Relaxed structures from a DFT study of interstitial F in BN (P63/mmc)

They can include metastable forms and reference structures, such as a clean host or a free molecule. Learned potentials proposed many of the starting structures, and made any amorphous part.

A periodic cell (B100FN100, charge -1), relaxed in r2SCAN+rVV10:
201
Lattice="12.5026 0 0 6.2513 10.8276 0 0 0 13.0573" pbc="T T T"
F 17.51 10.104 0.135
N 6.253 0.721 1.646
B 5.002 1.442 1.636
N 5.002 2.888 1.629
N 7.503 2.887 1.647
B 3.75 3.61 1.644
B 6.254 3.61 1.636
N 8.754 5.053 1.641
B 10.003 5.775 1.644
N 10.005 7.218 1.644
N 12.502 7.217 1.648
B 11.253 7.939 1.642
N 11.253 9.383 1.639
B 17.505 10.106 1.598
N 3.75 0.722 1.654
B 2.49 1.438 1.688
B 7.513 1.438 1.676
N 2.5 2.887 1.664
N 10.002 2.895 1.733
N 12.504 2.895 1.743
B 8.755 3.609 1.667
B 11.253 3.61 1.709
B 13.751 3.609 1.683
N 3.752 5.054 1.661
N 6.252 5.055 1.651
N 11.253 5.055 1.651
N 13.753 5.053 1.656
B 5.001 5.787 1.685
B 7.503 5.777 1.667
B 12.503 5.775 1.651
B 15.003 5.777 1.681
N 7.508 7.214 1.731
N 14.998 7.214 1.738
B 8.753 7.94 1.702
B 13.753 7.94 1.704
N 8.759 9.381 1.734
N 13.747 9.381 1.728
B 10.001 10.104 1.669
B 12.505 10.103 1.664
N 1.248 0.72 1.769
N 8.756 0.72 1.758
B 10.017 1.443 1.82
B 12.488 1.443 1.827
N 5.002 7.222 1.765
B 6.259 7.954 1.823
B 16.247 7.954 1.823
B 7.494 10.093 1.825
B 15.012 10.093 1.817
N 16.228 9.37 1.949
N 11.253 0.751 1.952
N 6.277 9.369 1.957
B 1.248 0.722 4.933
B 3.749 0.722 4.914
B 6.25 0.722 4.91
B 8.75 0.722 4.929
B 11.25 0.719 4.926
N 2.5 1.444 4.928
N 4.999 1.444 4.91
N 7.498 1.445 4.921
N 9.998 1.445 4.941
N 12.502 1.444 4.944
B 2.499 2.887 4.918
B 4.999 2.887 4.907
B 7.499 2.887 4.911
B 9.999 2.886 4.922
B 12.501 2.886 4.926
N 3.749 3.609 4.913
N 6.249 3.609 4.909
N 8.748 3.61 4.916
N 11.25 3.609 4.923
N 13.752 3.609 4.923
B 3.749 5.053 4.915
B 6.249 5.053 4.912
B 8.749 5.053 4.908
B 11.25 5.052 4.908
B 13.751 5.052 4.913
N 4.999 5.773 4.924
N 7.499 5.774 4.915
N 9.999 5.775 4.906
N 12.501 5.774 4.909
N 15.001 5.773 4.92
B 4.999 7.219 4.93
B 7.498 7.22 4.918
B 9.999 7.219 4.905
B 12.501 7.219 4.906
B 15.003 7.219 4.922
N 6.249 7.939 4.941
N 8.75 7.941 4.919
N 11.25 7.941 4.905
N 13.751 7.94 4.919
N 16.251 7.938 4.94
B 6.247 9.386 4.925
B 8.748 9.386 4.921
B 11.25 9.385 4.907
B 13.752 9.385 4.917
B 16.254 9.385 4.924
N 7.501 10.107 4.942
N 10.001 10.106 4.917
N 12.5 10.106 4.915
N 15 10.107 4.939
N 17.501 10.106 4.949
N 1.251 0.722 8.104
N 6.252 0.722 8.149
N 8.752 0.722 8.101
N 11.253 0.724 8.052
B 2.499 1.444 8.137
B 7.503 1.443 8.134
B 10.003 1.444 8.088
B 12.501 1.444 8.089
N 2.5 2.888 8.147
N 7.502 2.888 8.147
N 10.002 2.889 8.118
N 12.502 2.889 8.118
B 8.752 3.61 8.14
B 11.252 3.61 8.127
B 13.752 3.61 8.139
N 3.751 5.053 8.143
N 6.252 5.053 8.145
N 8.752 5.053 8.15
N 11.252 5.054 8.147
N 13.752 5.054 8.147
B 5.001 5.776 8.13
B 7.502 5.776 8.139
B 12.502 5.775 8.148
B 15.003 5.776 8.137
N 5.001 7.219 8.098
N 7.503 7.218 8.119
N 12.502 7.219 8.147
N 15.002 7.218 8.115
B 6.252 7.942 8.087
B 8.752 7.941 8.13
B 13.753 7.94 8.126
B 16.253 7.941 8.085
N 6.254 9.383 8.054
N 8.753 9.384 8.122
N 13.752 9.384 8.118
N 16.252 9.383 8.051
B 7.501 10.105 8.09
B 10.002 10.106 8.145
B 12.503 10.106 8.142
B 15.004 10.105 8.086
B 17.504 10.106 8.063
N 3.751 0.722 8.151
B 5.001 1.444 8.157
N 5.001 2.888 8.158
B 3.75 3.61 8.153
B 6.252 3.61 8.153
B 10.002 5.775 8.15
N 10.002 7.219 8.151
B 11.252 7.941 8.152
N 11.252 9.384 8.153
N 17.502 10.107 10.849
B 11.251 0.704 11.124
B 6.234 9.394 11.124
B 16.268 9.394 11.122
N 10.005 1.439 11.249
N 6.247 7.947 11.247
N 16.255 7.947 11.245
B 1.244 0.72 11.3
B 8.756 0.72 11.299
N 12.498 1.439 11.251
B 5 7.225 11.293
N 7.494 10.106 11.253
N 15.008 10.106 11.251
B 3.747 0.722 11.426
B 6.253 0.722 11.426
N 2.496 1.443 11.396
N 5 1.444 11.444
N 7.504 1.443 11.395
B 2.498 2.886 11.421
B 5 2.888 11.444
B 7.502 2.886 11.423
B 10.004 2.878 11.36
B 12.499 2.878 11.36
N 3.749 3.611 11.437
N 6.251 3.61 11.439
N 8.753 3.607 11.418
N 11.252 3.607 11.383
N 13.75 3.607 11.414
B 3.751 5.056 11.416
B 6.249 5.056 11.419
B 8.75 5.053 11.431
B 11.252 5.051 11.425
B 13.753 5.053 11.427
N 5 5.779 11.387
N 7.499 5.779 11.416
N 10.001 5.775 11.433
N 12.502 5.775 11.429
N 15.004 5.779 11.41
B 7.493 7.226 11.359
B 9.999 7.221 11.428
B 12.504 7.221 11.425
B 15.01 7.226 11.355
N 8.748 7.942 11.386
N 11.251 7.941 11.435
N 13.755 7.942 11.383
B 8.741 9.387 11.364
B 11.252 9.386 11.436
B 13.762 9.387 11.362
N 9.997 10.106 11.422
N 12.505 10.106 11.422

A periodic cell (B48FN48, charge -1), relaxed in HSE06 with forces of up to 0.33 eV/Å left:
97
Lattice="3.7508 -6.4965 6.5286 -7.5016 0 6.5286 -5.001 -8.662 0" pbc="T T T"
B -1.235 -0.715 1.599
B -2.499 -7.211 1.679
N -4.991 -5.758 1.742
N -2.49 -5.764 1.677
B -3.742 -5.042 1.713
B -1.239 -5.035 1.671
N -3.743 -3.603 1.733
B -3.742 -9.386 1.813
N -3.741 -7.931 1.767
B -5.004 -7.209 1.822
N -1.236 -3.6 1.758
B -2.494 -2.867 1.813
B 0.023 -2.868 1.801
N -6.241 -7.899 1.94
N -2.516 -1.452 1.937
N 0.045 -1.454 1.945
N 0.019 -7.21 4.735
N 1.266 -5.049 4.746
B -1.229 -7.929 4.844
B 0.016 -5.769 4.791
B -6.246 -3.594 4.842
B -3.737 -12.271 4.857
N -4.986 -11.547 4.935
N -2.488 -11.543 4.872
B -7.491 -10.095 4.941
B -4.991 -10.099 4.938
B -2.487 -10.098 4.901
N -8.747 -9.375 4.935
N -3.736 -9.376 4.945
N -1.236 -9.374 4.864
B -8.744 -7.932 4.923
B -6.24 -7.933 4.946
B -3.736 -7.932 4.941
N -7.493 -7.208 4.95
N -2.483 -7.21 4.913
B -7.493 -5.765 4.907
B -4.991 -5.764 4.934
B -2.484 -5.767 4.916
N -6.243 -5.04 4.906
N -3.737 -5.045 4.934
N -1.234 -5.046 4.894
B -3.741 -3.599 4.925
B -1.237 -3.601 4.928
N -4.992 -2.877 4.881
B -4.999 -1.432 4.858
N -6.24 -9.376 4.973
N -4.987 -7.208 4.954
N -2.49 -2.88 4.953
F 2.523 -7.216 6.683
N -6.236 -12.265 8.148
B -7.485 -11.544 8.125
N -7.489 -10.099 8.114
N -4.991 -10.095 8.097
B -6.241 -9.374 8.079
B -3.738 -9.375 8.097
N -8.743 -7.931 8.144
N -6.243 -7.931 8.05
N -3.738 -7.933 8.055
B -7.494 -7.208 8.098
B -4.989 -7.209 8.061
B -2.485 -7.215 8.122
N -7.489 -5.764 8.127
N -4.985 -5.764 8.058
N -2.483 -5.77 8.115
B -6.236 -5.042 8.129
B -3.732 -5.046 8.095
N -3.734 -3.603 8.126
N -3.742 -12.254 8.243
B -4.986 -11.539 8.161
B -2.49 -11.539 8.223
N -9.98 -10.1 8.241
N -2.49 -10.096 8.151
B -8.74 -9.376 8.16
B -1.238 -9.376 8.208
N -1.243 -7.935 8.212
B -1.226 -5.051 8.176
N -6.23 -3.607 8.22
B -4.984 -2.879 8.194
B -3.725 -13.705 8.333
B 0.02 -7.223 8.322
N 0.014 -5.769 8.273
N -4.989 -7.208 10.885
B -6.225 -7.924 11.139
B -3.753 -7.923 11.143
B -4.99 -5.782 11.147
N -6.238 -9.372 11.249
B -7.496 -14.429 11.313
N -8.744 -13.708 11.262
B -4.99 -10.093 11.298
N -3.742 -9.371 11.254
N -2.495 -7.209 11.271
N -6.245 -13.707 11.411
B -8.742 -12.268 11.359
B -6.242 -12.263 11.401
N -7.49 -11.539 11.388
N -4.992 -11.538 11.396
B -7.486 -10.092 11.351

A periodic cell (B48FN48, net moment 1 μB), relaxed in HSE06 with forces of up to 0.13 eV/Å left:
97
Lattice="3.7508 -6.4965 6.5286 -7.5016 0 6.5286 -5.001 -8.662 0" pbc="T T T"
F -0.766 -0.975 0.227
B -1.234 -0.713 1.599
B -2.493 -7.204 1.691
N -4.995 -5.761 1.698
N -2.493 -5.763 1.67
B -3.747 -5.039 1.686
B -1.245 -5.043 1.681
N -3.745 -3.598 1.688
N -6.253 -7.908 1.805
N -3.743 -7.932 1.783
B -5.013 -7.204 1.768
N -1.24 -3.597 1.769
B -2.505 -2.859 1.755
N -2.514 -1.434 1.793
B -3.701 -9.356 1.881
B 0.015 -2.921 1.87
N 0.043 -1.453 2.076
N 0.009 -7.207 4.789
B 0.009 -5.765 4.83
N 1.26 -5.044 4.801
B -6.249 -3.594 4.822
B -5 -1.431 4.829
B -3.741 -12.265 4.883
N -4.992 -11.541 4.921
N -2.492 -11.54 4.888
B -7.497 -10.093 4.916
B -4.995 -10.095 4.941
B -2.489 -10.096 4.911
N -8.749 -9.373 4.896
N -6.244 -9.373 4.941
N -3.741 -9.373 4.927
N -1.241 -9.373 4.882
B -8.747 -7.93 4.889
B -6.246 -7.929 4.924
B -3.742 -7.926 4.931
B -1.239 -7.928 4.871
N -7.496 -7.206 4.917
N -4.993 -7.207 4.933
N -2.49 -7.206 4.915
B -7.496 -5.762 4.884
B -4.996 -5.762 4.914
B -2.493 -5.763 4.915
N -6.245 -5.039 4.884
N -3.744 -5.041 4.918
N -1.241 -5.043 4.901
B -3.745 -3.597 4.904
B -1.245 -3.6 4.921
N -4.995 -2.876 4.859
N -2.493 -2.876 4.926
N -6.248 -12.258 8.137
B -7.493 -11.536 8.142
B -4.995 -11.536 8.143
N -7.492 -10.092 8.137
N -4.995 -10.092 8.106
N -2.494 -10.094 8.138
B -6.241 -9.371 8.106
B -3.742 -9.372 8.107
N -6.248 -7.928 8.092
N -3.745 -7.93 8.085
B -7.495 -7.207 8.132
B -4.993 -7.21 8.094
B -2.495 -7.206 8.121
N -4.996 -5.765 8.105
N -2.497 -5.761 8.12
B -3.745 -5.043 8.124
B -1.241 -5.042 8.149
B -3.742 -13.699 8.246
N -3.748 -12.253 8.19
B -2.496 -11.536 8.184
B -8.734 -9.371 8.194
B -1.245 -9.37 8.173
N -8.746 -7.929 8.174
N -1.25 -7.928 8.17
B 0.005 -7.21 8.235
N -7.495 -5.763 8.161
N 0.003 -5.761 8.199
B -6.24 -5.051 8.172
N -3.747 -3.596 8.158
B -4.987 -2.879 8.25
N -9.985 -10.092 8.294
N -6.241 -3.607 8.279
N -5.004 -7.202 11.001
B -6.242 -7.925 11.193
B -3.751 -7.925 11.168
B -4.997 -5.77 11.201
B -7.496 -14.428 11.311
N -8.748 -13.707 11.297
B -4.993 -10.093 11.303
N -6.243 -9.369 11.288
N -3.745 -9.371 11.254
N -2.496 -7.207 11.261
N -6.246 -13.704 11.389
B -8.743 -12.266 11.38
B -6.245 -12.26 11.391
N -7.495 -11.538 11.395
N -4.995 -11.537 11.383
B -7.49 -10.092 11.374

A periodic cell (B48FN48, charge +1, net moment 2 μB), relaxed in HSE06 with forces of up to 0.16 eV/Å left:
97
Lattice="3.7508 -6.4965 6.5286 -7.5016 0 6.5286 -5.001 -8.662 0" pbc="T T T"
B -1.247 -0.707 1.618
B -2.489 -7.209 1.673
N -4.99 -5.761 1.72
N -2.491 -5.765 1.669
B -3.743 -5.044 1.703
B -1.239 -5.045 1.674
N -3.743 -3.601 1.728
B -3.698 -9.359 1.843
N -3.741 -7.933 1.767
B -5.008 -7.203 1.794
N -1.24 -3.598 1.778
B -2.504 -2.872 1.818
B 0.021 -2.921 1.844
N -6.249 -7.901 1.873
N -2.521 -1.439 1.912
N 0.043 -1.451 2.007
B -1.236 -7.929 4.848
N 0.013 -7.208 4.752
B 0.01 -5.766 4.798
N 1.264 -5.046 4.76
B -6.245 -3.596 4.838
B -4.998 -1.433 4.847
B -3.738 -12.266 4.858
N -4.988 -11.543 4.908
N -2.49 -11.54 4.868
B -7.495 -10.095 4.925
B -4.992 -10.096 4.929
B -2.487 -10.095 4.895
N -8.748 -9.373 4.912
N -6.241 -9.374 4.937
N -3.739 -9.373 4.918
N -1.238 -9.372 4.862
B -8.748 -7.93 4.904
B -6.244 -7.929 4.929
B -3.74 -7.926 4.929
N -7.496 -7.206 4.926
N -4.991 -7.207 4.934
N -2.487 -7.207 4.905
B -7.494 -5.762 4.896
B -4.993 -5.763 4.925
B -2.489 -5.764 4.912
N -6.243 -5.04 4.899
N -3.741 -5.042 4.926
N -1.237 -5.045 4.889
B -3.744 -3.598 4.919
B -1.241 -3.602 4.918
N -4.994 -2.876 4.88
N -2.49 -2.879 4.934
F 2.744 -7.404 6.731
N -6.242 -12.259 8.142
B -7.489 -11.538 8.128
N -7.487 -10.095 8.119
N -4.989 -10.093 8.106
B -6.238 -9.371 8.096
B -3.738 -9.373 8.11
N -6.242 -7.929 8.079
N -3.739 -7.932 8.079
B -7.491 -7.209 8.114
B -4.988 -7.21 8.082
B -2.493 -7.207 8.132
N -7.493 -5.764 8.138
N -4.991 -5.766 8.079
N -2.491 -5.763 8.12
B -6.237 -5.054 8.139
B -3.742 -5.044 8.105
N -3.743 -3.597 8.133
N -3.743 -12.252 8.223
B -4.992 -11.534 8.156
B -2.49 -11.538 8.21
N -9.98 -10.094 8.248
N -2.487 -10.094 8.154
B -8.728 -9.371 8.163
B -1.243 -9.37 8.209
N -8.743 -7.93 8.15
N -1.249 -7.929 8.213
B -1.241 -5.042 8.169
N -6.239 -3.609 8.235
B -4.984 -2.88 8.208
B -3.737 -13.696 8.303
B -0.004 -7.208 8.313
N 0.006 -5.763 8.256
N -4.995 -7.205 10.947
B -3.745 -7.927 11.147
B -6.239 -7.927 11.153
B -4.991 -5.77 11.16
B -7.494 -14.427 11.308
N -8.745 -13.706 11.271
B -4.992 -10.094 11.295
N -6.241 -9.37 11.259
N -3.742 -9.372 11.251
N -2.494 -7.208 11.266
N -6.246 -13.704 11.402
B -8.742 -12.264 11.363
B -6.244 -12.261 11.397
N -7.493 -11.537 11.392
N -4.994 -11.536 11.392
B -7.49 -10.092 11.356

A periodic cell (B48FN48, charge +3), relaxed in HSE06 with forces of up to 0.15 eV/Å left:
97
Lattice="3.7508 -6.4965 6.5286 -7.5016 0 6.5286 -5.001 -8.662 0" pbc="T T T"
B -3.76 -9.387 1.591
N -6.264 -7.942 1.568
N -3.759 -7.943 1.597
B -5.01 -7.217 1.581
B -2.508 -7.221 1.605
N -5.012 -5.773 1.575
N -2.509 -5.776 1.574
B -3.762 -5.053 1.574
B -1.256 -5.057 1.589
N -3.764 -3.61 1.594
N -1.261 -3.611 1.562
B -2.513 -2.889 1.57
B -0.008 -2.89 1.574
N -2.513 -1.446 1.576
N -0.009 -1.446 1.56
B -1.26 -0.725 1.558
N -5.046 -7.2 4.524
B -6.282 -7.935 4.65
N -2.484 -7.215 4.64
B -4.995 -10.118 4.713
N -6.253 -9.383 4.719
N -3.751 -9.411 4.671
B -5.023 -5.756 4.655
B -2.496 -5.782 4.69
N -3.758 -5.057 4.711
B -3.762 -12.275 4.842
N -5.007 -11.555 4.785
N -2.506 -11.56 4.849
B -7.506 -10.11 4.813
B -2.506 -10.117 4.771
N -1.259 -9.387 4.819
B -1.249 -7.939 4.754
N -7.52 -7.216 4.762
N -0.003 -7.219 4.835
B -7.517 -5.772 4.814
B -0.008 -5.777 4.829
N -1.256 -5.053 4.767
N -6.266 -5.047 4.775
B -3.758 -3.613 4.812
B -1.25 -3.614 4.79
N -2.503 -2.893 4.814
N -8.751 -9.383 4.875
B -8.765 -7.939 4.863
B -3.77 -7.931 4.926
N 1.242 -5.057 4.891
B -6.263 -3.604 4.884
N -5.006 -2.891 4.886
B -5.003 -1.445 4.922
F -3.993 -7.779 6.354
B -3.764 -13.717 8.126
N -10.007 -10.111 8.136
N -6.261 -3.614 8.15
N -6.258 -12.275 8.191
N -3.761 -12.274 8.153
B -7.508 -11.554 8.193
B -5.007 -11.553 8.206
B -2.511 -11.552 8.16
N -7.506 -10.11 8.194
B -8.755 -9.389 8.164
B -1.256 -9.388 8.221
N -8.754 -7.944 8.158
B -7.507 -7.22 8.217
B -0.009 -7.219 8.174
N -7.508 -5.779 8.176
N -0.013 -5.778 8.166
B -6.262 -5.057 8.216
B -1.261 -5.057 8.217
N -3.756 -3.614 8.2
B -5.008 -2.895 8.161
N -5.005 -10.108 8.304
N -2.508 -10.108 8.258
B -6.262 -9.39 8.281
N -6.258 -7.945 8.326
N -1.259 -7.942 8.278
N -5.009 -5.778 8.333
N -2.509 -5.779 8.318
B -3.756 -5.054 8.289
B -3.754 -9.396 8.387
B -5.013 -7.219 8.418
B -2.5 -7.217 8.402
N -3.751 -7.947 8.569
B -8.756 -12.279 11.449
N -5.009 -11.55 11.438
B -7.513 -10.103 11.428
B -6.259 -7.944 11.445
B -7.508 -14.442 11.493
N -8.758 -13.72 11.493
N -6.26 -13.717 11.462
B -6.261 -12.276 11.458
N -7.51 -11.551 11.458
B -5.006 -10.101 11.472
N -6.26 -9.386 11.461
N -3.756 -9.384 11.489
B -3.757 -7.944 11.499
N -5.009 -7.222 11.49
N -2.502 -7.222 11.496
B -5.006 -5.783 11.474

A periodic cell (B48FN48, net moment 1 μB), relaxed in HSE06 with forces of up to 0.18 eV/Å left:
97
Lattice="3.7508 -6.4965 6.5286 -7.5016 0 6.5286 -5.001 -8.662 0" pbc="T T T"
B -1.238 -0.714 1.624
B -3.729 -9.377 1.746
N -3.73 -7.929 1.71
B -2.485 -7.214 1.651
N -4.981 -5.762 1.704
N -2.481 -5.765 1.66
B -3.733 -5.054 1.7
B -1.232 -5.042 1.666
N -6.227 -7.908 1.841
B -4.986 -7.209 1.756
N -3.736 -3.607 1.763
N -1.235 -3.596 1.768
B 0.031 -2.862 1.764
N 0.042 -1.436 1.837
B -2.49 -2.921 1.873
N -2.521 -1.452 2.066
N 0.017 -7.208 4.717
N -1.232 -9.372 4.849
B -1.229 -7.928 4.821
B 0.02 -5.767 4.78
N 1.27 -5.046 4.757
B -3.733 -12.267 4.854
N -4.983 -11.541 4.913
N -2.485 -11.54 4.87
B -7.487 -10.095 4.937
B -4.984 -10.096 4.922
B -2.482 -10.095 4.886
N -8.74 -9.371 4.917
N -6.236 -9.375 4.941
N -3.732 -9.373 4.917
B -8.739 -7.925 4.914
B -6.235 -7.93 4.928
B -3.733 -7.929 4.916
N -7.487 -7.206 4.925
N -4.984 -7.206 4.927
N -2.481 -7.208 4.891
B -7.489 -5.762 4.898
B -4.987 -5.763 4.921
B -2.484 -5.765 4.9
N -6.238 -5.039 4.901
N -3.735 -5.041 4.922
N -1.231 -5.046 4.88
B -6.242 -3.595 4.855
B -3.737 -3.598 4.922
B -1.23 -3.603 4.914
N -4.988 -2.876 4.89
N -2.483 -2.879 4.929
B -4.992 -1.432 4.874
F 2.092 -7.454 6.756
N -6.23 -12.261 8.149
B -7.48 -11.537 8.128
N -7.48 -10.094 8.115
N -4.979 -10.094 8.114
B -8.731 -9.373 8.147
B -6.231 -9.372 8.099
B -3.731 -9.371 8.122
N -8.732 -7.929 8.135
N -6.236 -7.929 8.08
N -3.735 -7.928 8.092
B -7.485 -7.205 8.108
B -4.987 -7.206 8.09
N -7.485 -5.76 8.128
N -4.983 -5.762 8.086
N -2.482 -5.762 8.14
B -6.232 -5.039 8.133
B -3.735 -5.037 8.113
N -3.729 -3.597 8.128
N -3.731 -12.256 8.221
B -4.98 -11.537 8.161
B -2.479 -11.54 8.207
N -9.975 -10.097 8.202
N -2.478 -10.093 8.168
B -1.237 -9.375 8.246
B -2.494 -7.202 8.156
B -1.232 -5.04 8.188
N -6.231 -3.599 8.197
B -4.981 -2.875 8.175
B -3.715 -13.699 8.302
N -1.245 -7.927 8.264
N 0.017 -5.766 8.295
B -0.027 -7.191 8.392
N -4.976 -7.203 10.975
B -6.229 -7.925 11.149
N -6.236 -9.371 11.238
B -3.739 -7.924 11.179
B -4.983 -5.769 11.176
B -7.489 -14.426 11.338
N -8.737 -13.705 11.297
B -7.483 -10.092 11.338
B -4.988 -10.091 11.298
N -3.737 -9.369 11.281
N -2.488 -7.208 11.311
N -6.239 -13.703 11.413
B -8.737 -12.262 11.37
B -6.237 -12.258 11.4
N -7.486 -11.538 11.39
N -4.986 -11.535 11.392

A periodic cell (B48FN48, charge +2, net moment 1 μB), relaxed in HSE06 with forces of up to 0.10 eV/Å left:
97
Lattice="3.7508 -6.4965 6.5286 -7.5016 0 6.5286 -5.001 -8.662 0" pbc="T T T"
B -1.231 -0.69 1.623
B -2.482 -7.21 1.675
N -4.988 -5.763 1.74
N -2.487 -5.767 1.674
B -3.741 -5.054 1.713
B -1.235 -5.053 1.675
N -3.738 -3.606 1.743
B -3.696 -9.365 1.83
N -3.737 -7.935 1.772
B -5.001 -7.201 1.825
N -1.236 -3.603 1.784
B -2.498 -2.915 1.842
B 0.028 -2.912 1.832
N -6.24 -7.9 1.923
N -2.522 -1.445 1.945
N 0.051 -1.449 1.96
N 0.015 -7.209 4.741
B -1.233 -7.929 4.841
B 0.012 -5.768 4.79
N 1.267 -5.046 4.752
B -6.243 -3.596 4.84
B -4.994 -1.433 4.848
B -3.737 -12.265 4.855
N -4.986 -11.543 4.905
N -2.488 -11.54 4.866
B -7.492 -10.096 4.923
B -4.99 -10.097 4.923
B -2.486 -10.095 4.894
N -8.745 -9.374 4.898
N -6.24 -9.374 4.925
N -3.737 -9.374 4.919
N -1.236 -9.372 4.861
B -8.744 -7.929 4.9
B -6.24 -7.929 4.92
B -3.737 -7.929 4.929
N -7.494 -7.208 4.922
N -4.987 -7.207 4.936
N -2.484 -7.208 4.903
B -7.494 -5.764 4.896
B -4.991 -5.763 4.928
B -2.486 -5.764 4.911
N -6.243 -5.04 4.901
N -3.738 -5.044 4.928
N -1.233 -5.045 4.887
B -3.741 -3.602 4.918
B -1.237 -3.603 4.915
N -4.991 -2.875 4.877
N -2.489 -2.879 4.923
F 2.532 -7.362 6.741
N -6.238 -12.259 8.138
B -7.486 -11.536 8.119
N -7.486 -10.095 8.106
N -4.987 -10.094 8.098
B -6.236 -9.373 8.082
B -3.74 -9.368 8.107
N -8.741 -7.931 8.143
N -6.244 -7.93 8.069
N -3.742 -7.928 8.076
B -7.49 -7.209 8.105
B -4.991 -7.207 8.072
B -2.501 -7.204 8.132
N -7.489 -5.764 8.134
N -4.988 -5.763 8.077
N -2.488 -5.763 8.121
B -6.235 -5.053 8.134
B -3.74 -5.041 8.101
N -3.739 -3.596 8.126
N -3.738 -12.256 8.233
B -4.986 -11.535 8.153
B -2.487 -11.537 8.223
N -9.976 -10.097 8.236
N -2.485 -10.092 8.163
B -8.726 -9.373 8.153
B -1.245 -9.375 8.221
N -1.249 -7.927 8.225
B -1.244 -5.038 8.171
N -6.237 -3.606 8.226
B -4.978 -2.88 8.197
B -3.729 -13.693 8.334
B -0.032 -7.19 8.339
N 0.009 -5.763 8.277
N -4.991 -7.206 10.953
B -6.24 -7.928 11.146
B -3.743 -7.931 11.151
B -4.987 -5.765 11.159
B -7.495 -14.425 11.309
N -8.743 -13.705 11.274
B -7.49 -10.093 11.349
B -4.987 -10.095 11.292
N -6.239 -9.37 11.252
N -3.739 -9.372 11.26
N -2.496 -7.209 11.275
N -6.246 -13.704 11.396
B -8.74 -12.264 11.361
B -6.24 -12.259 11.392
N -7.49 -11.538 11.387
N -4.991 -11.535 11.389

A periodic cell (B48FN48, net moment 1 μB), relaxed in DD-RSH-CAM with forces of up to 0.14 eV/Å left:
97
Lattice="3.7508 -6.4965 6.5286 -7.5016 0 6.5286 -5.001 -8.662 0" pbc="T T T"
B -1.224 -0.707 1.595
N -3.733 -7.929 1.72
B -2.488 -7.212 1.662
N -4.986 -5.76 1.712
N -2.482 -5.762 1.671
B -3.738 -5.058 1.708
B -1.228 -5.048 1.675
B -3.729 -9.379 1.756
N -6.228 -7.904 1.849
B -4.989 -7.207 1.769
N -3.737 -3.61 1.759
N -1.232 -3.599 1.766
B 0.036 -2.862 1.763
N 0.046 -1.441 1.841
B -2.489 -2.937 1.852
N -2.522 -1.456 2.03
N 0.019 -7.208 4.735
B -3.732 -12.267 4.849
N -1.233 -9.373 4.849
B -1.229 -7.929 4.826
B 0.019 -5.768 4.788
N 1.269 -5.046 4.762
N -4.984 -11.544 4.905
N -2.484 -11.54 4.861
B -7.485 -10.094 4.928
B -4.984 -10.098 4.913
B -2.484 -10.096 4.881
N -8.74 -9.374 4.899
N -6.235 -9.374 4.936
N -3.734 -9.374 4.914
B -8.739 -7.926 4.9
B -6.236 -7.93 4.921
B -3.733 -7.93 4.913
N -7.488 -7.207 4.919
N -4.985 -7.207 4.926
N -2.481 -7.208 4.891
B -7.489 -5.762 4.893
B -4.988 -5.765 4.916
B -2.483 -5.766 4.896
N -6.238 -5.04 4.896
N -3.736 -5.042 4.915
N -1.232 -5.045 4.877
B -6.243 -3.595 4.851
B -3.739 -3.6 4.909
B -1.231 -3.602 4.903
N -4.989 -2.876 4.879
N -2.486 -2.878 4.913
B -4.994 -1.432 4.862
F 2.13 -7.428 6.772
B -7.482 -11.537 8.133
N -7.48 -10.095 8.121
N -4.981 -10.094 8.121
B -6.232 -9.371 8.107
B -3.735 -9.371 8.129
N -8.736 -7.928 8.147
N -6.235 -7.928 8.09
N -3.736 -7.928 8.101
B -7.486 -7.209 8.119
B -4.987 -7.204 8.099
N -7.482 -5.765 8.139
N -4.982 -5.76 8.098
N -2.48 -5.763 8.143
B -6.232 -5.039 8.141
B -3.733 -5.039 8.119
N -3.73 -3.598 8.134
N -6.231 -12.259 8.15
N -3.733 -12.256 8.223
B -4.98 -11.536 8.164
B -2.483 -11.537 8.214
N -9.974 -10.094 8.206
N -2.48 -10.09 8.176
B -8.73 -9.373 8.155
B -1.239 -9.377 8.243
B -2.498 -7.203 8.159
B -1.233 -5.036 8.189
N -6.228 -3.599 8.199
B -4.979 -2.873 8.179
B -3.712 -13.698 8.302
N -1.246 -7.927 8.256
N 0.017 -5.765 8.289
B -0.037 -7.185 8.369
N -4.978 -7.203 10.986
B -6.226 -7.923 11.167
B -3.743 -7.924 11.184
B -4.984 -5.771 11.182
B -7.489 -14.425 11.332
N -8.737 -13.706 11.295
B -7.483 -10.091 11.34
B -4.988 -10.091 11.305
N -6.235 -9.37 11.255
N -3.738 -9.369 11.286
N -2.489 -7.207 11.307
N -6.238 -13.703 11.4
B -8.737 -12.263 11.363
B -6.238 -12.258 11.391
N -7.486 -11.536 11.381
N -4.987 -11.536 11.387
